1. RuGa3 (space group P42/mnm): N12 theoretical energy band gap 0.3 eV
2. CsKCd₂OSe₂ (space group Cm): r2SCAN theoretical energy band gap 1.9 eV
3. SrAl4O7 (space group C2/c), -1% biaxial strain in the (001) plane: CAM-B3LYP theoretical energy band gap 9.0 eV; vs measured: SrAl4O7 (C2/c): optical gap = 5.11 eV (powder, doped with 15% Dy3+, combustion synthesis, UV absorption)
4. CaRhO₆Cl (space group P312): r2SCAN theoretical energy band gap 1.3 eV
5. Mg₄Si₃GeN₈ (space group P1), +1.2% axial strain in the [010] direction: HSE06 theoretical energy band gap 5.1 eV
6. Cu₂VTe₄ (copper vanadium telluride) (space group P4̄2m): HSE06+D3(BJ) theoretical energy band gap 0.0 eV
7. AgCu2AuSn2 (space group I4mm), +3.6% shear strain between [110] and [001]: r²SCAN+SOC theoretical energy band gap 0.0 eV
8. InGaBAlP4 (space group Pm), -3.6% uniaxial strain along [001], other dimensions held: mBJ theoretical energy band gap 1.2 eV
9. mercury(II) selenide (space group P3₂21), -0.75% axial strain in the [11̄00] direction: HSE06 theoretical energy band gap 2.1 eV; vs measured: unstrained HgSe (F-43m): band gap = 0.0 eV (zero-gap material)
10. CdIn₄As₄Se (space group R3m): r²SCAN+rVV10 (remark: doubtful: the gap is so narrow that the bands may be crossed or inverted) theoretical energy band gap 0.1 eV
11. Y₃ZrO (yttrium zirconium oxide) (space group Pm3̄m): HSE12 theoretical energy band gap 0.0 eV
12. VPt₂S₃Se₃ (space group P3m1): HISS theoretical energy band gap 0.0 eV
13. MgWO4 (space group Cmcm): SCAN theoretical energy band gap 5.1 eV; vs measured: MgWO4 (P2/c): optical gap = 4.17 eV (at an unstated temperature, by ultraviolet–visible spectroscopy, on a sample made by solid-state reaction)
14. Au₄CuSi (gold copper silicide) (space group Cmmm), with the lattice vectors of Au₄CuGa: PBEsol theoretical energy band gap 0.0 eV
15. Ti₅Ag intermetallic (space group Cmmm): HSE06 theoretical energy band gap 0.0 eV
16. Ga₂Al₃As₄Bi (space group R3m): EV93 theoretical energy band gap 0.0 eV